First-principles data

Mo2Ru3 (space group P3m1) (P = 8 GPa) was studied in r2SCAN, where its unit-cell edge length a equals 2.722 Å, its lattice parameter c equals 21.91 Å, its ρ equals 11.70 g/cm^3, its mean nearest-neighbour (NN) spacing equals 2.664 Å, its shortest Ru–neighbor distance in the first coordination shell equals 2.630 Å and its d_max from Ru to its first coordination shell equals 2.722 Å.
Within HSE06+D3, C2N4O4Te3 (space group C2/c) (at 3 GPa) is found to have a unit-cell edge length a of 13.82 Å, a b lattice parameter of 8.834 Å, a lattice parameter c of 8.308 Å, a ρ of 4.335 g/cm^3, a mean nearest-neighbour (NN) spacing of 1.508 Å and a shortest C–neighbor distance in the first coordination shell of 1.382 Å.
Within r2SCAN, Nb4CoPt3Al4 (space group Pm) (-2.4% uniaxial strain along [010]) is found to have a unit-cell edge length a of 6.649 Å, a b lattice parameter of 3.678 Å, a lattice parameter c of 7.561 Å, a ρ of 10.09 g/cm^3, a mean nearest-neighbour (NN) spacing of 2.508 Å and a shortest Pt–neighbor distance in the first coordination shell of 2.403 Å.
Within r2SCAN+D3(BJ), Sc2GeAt2 (space group R-3m) is found to have a unit-cell edge length a of 4.052 Å, a lattice parameter c of 31.34 Å, a ρ of 6.513 g/cm^3 and a mean nearest-neighbour (NN) spacing of 2.876 Å.
In experiments on C5H6O2 (P21/c), a = 9.1 Å (single crystal, 163 K, single-crystal X-ray diffraction, on the paper's own axes). C5H6O2 (space group P21/c) (at 1.5 GPa) was studied in r2SCAN+D3(BJ), where its unit-cell edge length a equals 8.591 Å, its b lattice parameter equals 10.47 Å, its lattice parameter c equals 10.91 Å, its ρ equals 1.611 g/cm^3, its mean nearest-neighbour (NN) spacing equals 1.115 Å and its shortest C–neighbor distance in the first coordination shell equals 1.079 Å.
Cs2KSnOF5 (space group I4mm) (-0.8% strain applied along the [110] axis) was studied in HSE06, where its unit-cell edge length a equals 6.553 Å, its lattice parameter c equals 9.370 Å, its ρ equals 4.413 g/cm^3, its mean nearest-neighbour (NN) spacing equals 2.299 Å, its shortest Sn–neighbor distance in the first coordination shell equals 1.897 Å and its d_max from Sn to its first coordination shell equals 2.050 Å.
TiNi4Zn2Ge (space group P4/mmm) (ordered P4/mmm structure with 100% unlike-atom pairs) was studied in r2SCAN, where its unit-cell edge length a equals 4.056 Å, its lattice parameter c equals 5.879 Å, its ρ equals 8.345 g/cm^3 and its mean nearest-neighbour (NN) spacing equals 2.490 Å.
Within HSE06+D3, Ge2S3H2 (space group R-3) (-0.75% biaxial strain in the (0001) plane) is found to have a unit-cell edge length a of 9.775 Å, a lattice parameter c of 21.93 Å, a ρ of 2.674 g/cm^3, a mean nearest-neighbour (NN) spacing of 1.819 Å, a shortest H–neighbor distance in the first coordination shell of 1.519 Å and a d_max from H to its first coordination shell of 1.526 Å.